Compound, Symmetry, Case, Functional, Remark, Result, experiment
Ag₈Mg₃Ga₄NbF₂₈, No. 1, -, r²SCAN, -, compression modulus 53 GPa, -
MoB, I41/amd, (001) surface, the study of adsorption in HSE06+D4 (starting from r2SCAN's structures), -, "H* adsorption energy ΔE_ads (hybrid DFT, HSE06+D4) -0.411 eV", -
manganomanganic oxide (Mn₃O₄), No. 141, -, HSE06, -, cell volume per atom 11.2 Å3/atom, volume 11.16 Å³/atom (diffraction)
ZnCoSi₂O₆, No. 15, -, r2SCAN+U, -, largest atomic magnetic moment 2.62 μ_B; magnetization 0.00 T; energy of the lowest non-ferromagnetic order relative to the ferromagnetic state -1 meV per magnetic atom, -
Pt₇Cd, No. 225, -, r²SCAN, -, modulus of elasticity in shear 62 GPa; modulus of elasticity in tension 171 GPa, -
Cu₄Zn₃Ga₂, No. 166, -, r2SCAN+rVV10, -, ΔHf -0.10 eV/atom, -
Ta2B, I4/m, (112) surface, r²SCAN, -, work function Φ 3.45 eV, -
Fe₂CoSn, No. 216, (110) surface plane, r²SCAN, -, surface energy γ 1.49 J/m^2, -
Nd₅Ir₃, No. 140, -, r²SCAN, -, ΔHf -0.60 eV/atom, "Nd5Ir3 (P4/ncc): formation enthalpy -477.6 kJ/mol (powder, direct synthesis calorimetry)"
WGe2, Pnma, -, r2SCANh, -, crystal density 11.69 g cm⁻³; formation energy with respect to competing phases 55 meV atom⁻¹, "WGe2 (MoSi2 type, I4/mmm): density 12.1 g/cm³ (X-ray density, Ge-rich limit of homogeneity range, X-ray powder diffraction)"
HfTeS, No. 164, -, r2SCAN+rVV10, -, ΔHf -1.37 eV/atom, -
zircon (ZrSiO₄), -, -, r2SCAN+rVV10, -, interband spacing to the next-higher band at the electron band edge 0.12 eV; smallest separation ΔE_min to the next band for near-edge hole states 0.15 eV; lowest hole effective mass in any crystal direction 1.82 m0; mh* along the heaviest direction 6.00 m0; splitting between the spin-up and spin-down valence band maxima 0.00 eV; VB1–VB2 splitting at the VBM 0.55 eV, -
Na₄HgO₃, No. 15, (131̄) surface plane, the study of adsorption in HSE06 (starting from r2SCAN's structures), at this coverage, ΔE_H* (HSE06) -0.74 eV, -
Sn3O4, P21/c, -, r²SCAN, -, modulus of elasticity in shear 28 GPa; modulus of elasticity in tension 65 GPa, -
BaLaGaO₄, No. 19, -, r²SCAN, -, ion-clamped dielectric constant (r²SCAN) 4.05, -
NiRhBi₂, No. 164, -, r²SCAN, -, cell volume per atom 20.2 Å3/atom, -
BeGeAs2, I-42d, -, r2SCANh, -, magnetic moment per atom 0.00 μ_B/atom, -
Y₃IrO₆, No. 148, (213̄1) surface plane, r²SCAN, may be polar, surface energy γ 1.35 J/m^2, -
Tc2P3, C2/m, -, r²SCAN, -, magnetic moment per atom 0.00 μ_B/atom, -
CuSc₈Al₇F₄₈, No. 2, -, r²SCAN, -, crystal density 2.99 g cm⁻³; formation energy with respect to competing phases 4 meV atom⁻¹; cohesive energy per atom 5.54 eV/atom, -
CuAg₅, No. 123, (203) surface plane, r²SCAN, -, surface energy γ 1.08 J/m^2, -
CoNi₃Si₄, No. 6, -, r²SCAN, -, modulus of elasticity in shear 92 GPa; modulus of elasticity in tension 237 GPa, -
In₁₇GaAl₆O₃₆, No. 1, -, r²SCAN, -, magnetic moment per atom 0.00 μ_B/atom, -
TiBe15Si16As32, I-4, -, r²SCAN, -, crystal density 4.09 g cm⁻³; formation energy with respect to competing phases 37 meV atom⁻¹; cohesive energy per atom 3.84 eV/atom, -